Simulation summary

- ScZnAlO4 (R3m): GGA-PBEsol (remark: doubtful) direction-averaged hole mass m_h (harmonic mean) 1.758 m0
- YSc2N3 (Cmcm), (001) surface, 4.7 Å film: r2SCAN+D3(BJ)-ATM γ_surf 1.3 J m-2
- Pb3C2Ge (P3m1), (11-20) surface, 6.0 Å film: GGA-PBE γ_surf -0.3 J m-2
- 4H-BaSrMn₂O₆: AM05 (remark: not the ground state) max. atomic spin moment m_s 2.579 Bohr magnetons
- MgAl₃ (Cmmm, No. 65): LAK (remark: doubtful) electronic DOS in a window of about ±0.4 eV centered on the Fermi energy 0.321 states/eV per atom
- GaS (R3̄m, No. 166), nanosheet, 3 layers: HSE06@PBE calculated smallest direct gap 2.635 eV [measured: GaS (3-layer polytype, R-3m): band gap 2.55 eV (film, room-temperature photoluminescence)]
- (110) antifluorite Li₂S surface (Fm3̄m, No. 225), 10.1 Å film: HSE06 VBM depth below vacuum 6.2 eV
- (112̄0) IrPd₂NiSi₂ surface (P3m1, No. 156), 5.9 Å film: r²SCAN work function φ 4.8 eV
- epsilon-InSe, under +1.5% of biaxial strain in the (0001) plane: PBE+D3(BJ) unit cell dimension a 4.085 Å, lattice parameter c 16.36 Å [measured: unstrained InSe (P-6m2): a = 4.005, c = 16.64 Å (X-ray diffraction)]
- Cs₂HgS₂ (P2₁/c, No. 14), Hg-site Al (AlHg), 1 in 6: PET-OMat-S (machine-learned potential) energy of substitution 0.1 eV
- Cu (Fm-3m), (110) surface, 6.2 Å film: GGA-PBE work function φ 4.1 eV [measured: work function 4.7 eV (fcc, (110) face)]
- (100) orthorhombic ZnSiN₂ surface, 7.9 Å film: PBE+D3(BJ) calculated smallest direct gap 2.008 eV
- (001) EuS surface (Fm3̄m, No. 225), 8.6 Å film: SevenNet-0 (machine-learned potential) γ_surf 0.4 J m-2
- Al₂InGaTeSe₃ (Cm, No. 8), nanosheet, 1 layer: optB88-vdW (remark: doubtful) VBM depth below vacuum 6.0 eV
- NaLiNb₂O₆ (R3, No. 146), neutral Na vacancy (VNa), 40-atom cell, from the pure elements: PET-OMat-S (machine-learned potential) defect formation enthalpy ΔH_f 3.5 eV
- HfPtS4 (C2/m), sheet, 1 layer: r2SCAN+D3(BJ) cleavage energy E_cl 0.3 J m-2